Formula, Symmetry, Case, Functional, Remark, Result, measured
ZrTiMo₂Si₄, No. 6, -, r²SCAN+rVV10, -, density of states within about 0.2 eV of the Fermi level 0.493 states/eV per atom, -
LaRu₂RhB₂, No. 65, -, r2SCAN meta-GGA, -, density 9.509 g/cm³; mean distance to the nearest neighbour 2.335 Å; lattice constant a 5.637 Å; lattice constant b 9.582 Å; lattice constant c 3.010 Å; mean distance from the La site to its 20 nearest neighbours 3.172 Å, -
HfZrGe2O8, Cmmm, -, r2SCAN meta-GGA, -, hole mass (harmonic mean over directions) 1.719 m_e, -
Cs₂ZnSi, No. 63, -, HISS, -, bulk modulus 14 GPa, -
ZrTi2O6, Cm, at 2.5 GPa, HSE06 hybrid DFT, -, computed band gap 4.8 eV, -
SrMg2Sn2, I4/mmm, -, DFT (PBEsol), -, density 4.392 g/cm³; mean distance to the nearest neighbour 3.024 Å; lattice constant a 4.873 Å; lattice constant c 11.90 Å; mean distance from the Sn site to its 4 nearest neighbours 2.901 Å, -
MgAuAl, No. 216, -, HSE06 hybrid DFT, -, density of states within about 0.4 eV of the Fermi level 0.340 states/eV per atom; highest zone-centre vibration of the computed cell 273.2 cm⁻¹, -
Zr₂CO, No. 166, -, MS0, -, computed band gap 0.0 eV, -
HfSn₃S₃Se₅, No. 156, -, HSE06+D3(BJ), -, elastic constant C13 15.38 GPa; elastic constant C33 43.41 GPa; elastic constant C44 13.46 GPa; Poisson's ratio (Hill average) 0.238, -
Ba₂Zn₂SiGa, No. 187, -, HSEsol, -, computed band gap 0.0 eV, -
MoVSe₂Te₂, No. 156, -, r²SCAN+rVV10, -, density of states within about 0.2 eV of the Fermi level 0.138 states/eV per atom; spin polarisation near the Fermi level 34.94 %; largest spin moment on one atom 1.132 μB, -
SrRu₂O₆, No. 162, +1.6% biaxial strain in the (10-10) plane, r2SCAN meta-GGA, -, lattice constant c 5.189 Å; density 5.151 g/cm³; mean distance to the nearest neighbour 1.996 Å; shortest distance from O to its first shell of neighbours 1.926 Å; longest distance from O to its first shell of neighbours 1.940 Å; strain normal to the (10-10) plane -1.464 %, "unstrained SrRu2O6 (P-31m): a = 5.201, c = 5.23 Å (293 K, X-ray powder diffraction)"
BaPdGeSi2, I4mm, -, DFT (PBEsol), -, lowest optical phonon at the zone centre (negative if imaginary) 111.8 cm⁻¹; resistivity from phonons at 300 K (in the basal plane) 18.03 μΩ cm; resistivity from phonons at 300 K (along c) 39.06 μΩ cm; electron-phonon coupling constant λ 0.465; electrons' mean free path at 300 K 7.794 nm, -
AgSnGaF₆, No. 149, at 20 GPa, r2SCAN meta-GGA, doubtful: two programs disagree under PBEsol, lattice constant a 5.707 Å; lattice constant c 3.785 Å, -
YTi2Ga4, I4/mmm, -, r2SCAN meta-GGA, -, computed band gap 0.0 eV, -
B₄NAs₃, No. 38, -, HSE03, -, computed band gap 0.2 eV, -
Cs₂ZrCl₆, No. 164, -, PET-OMAD-S (machine-learned potential), without LO-TO splitting, highest zone-center phonon 314 cm-1, -
SiSSe, Ima2, -1% biaxial strain in the (010) plane, HSE06+D3, -, volume 28 Å³/atom, -
ordered InP₀.₁₂₅As₀.₈₇₅, No. 160, -, DFT (PBEsol), -, shear modulus (Hill average) 26.97 GPa; Young's modulus (Hill average) 69.86 GPa; elastic constant C11 98.64 GPa; elastic constant C12 39.14 GPa; elastic constant C13 32.79 GPa; elastic constant C33 105.1 GPa, -
ordered ZnTe₀.₅Se₀.₅, No. 8, +1.6% biaxial strain in the (001) plane, r2SCAN meta-GGA, -, computed smallest direct gap 1.631 eV, "unstrained ZnTe0.5Se0.5 (alloy, F-43m): band gap 2.3 eV"
BaCa3O4, P63/mmc, -, DFT (PBEsol), doubtful: two programs disagree under PBEsol, energy of mixing from BaO and CaO in the P63/mmc structure 141.0 meV/atom, -
Ni₂Si, No. 59, -, HISS, -, density of states within about 0.2 eV of the Fermi level 0.206 states/eV per atom, -
NiPtCu₈, No. 83, +1.6% biaxial strain in the (001) plane, PET-MAD-S 1.6 (machine-learned potential), without LO-TO splitting, highest zone-center phonon 241 cm-1, -
wurtzite CdS, P63mc, "-2.25% uniaxial strain along [1-100], other dimensions held", r2SCAN meta-GGA, without LO-TO splitting, highest zone-center phonon 305 cm-1, "CdS (F-43m): highest zone-centre phonon 246 cm⁻¹ (film, 4.1 nm, 100 K, in situ resonant Raman)"
CaGa2S2Te2, C2, -, HSE06 hybrid DFT, -, transverse speed of sound in a polycrystal 1.955 km/s; elastic Debye temperature 210.4 K, -
Sr₂NiCuAs₂, No. 187, -, DFT (PBEsol), -, formation energy -0.8 eV/atom, -
YPb₂SbO₆, No. 12, +3% shear strain between [001] and [010], r²SCAN+SOC, -, energy relative to the unstrained cell 2.646 meV/atom; shear stress 1.973 GPa, -
NbAlCo4, F-43m, -, SOGGA, -, volume 12 Å³/atom, -
HfCoGe₂, No. 129, -, HSE06 hybrid DFT, without LO-TO splitting, highest zone-center phonon 323 cm-1, -
YNi₄Ga, No. 65, -, PET-OMat-S (machine-learned potential), without LO-TO splitting, highest zone-center phonon 312 cm-1, -
Fr5CuO2Po, P4/mmm, +0.5% uniaxial strain along [110], HSE06 hybrid DFT, -, computed smallest direct gap 1.311 eV, -
In₅NP₂As₂, No. 160, at 4 GPa, r²SCAN+D3(BJ)-ATM, -, volume 23 Å³/atom, -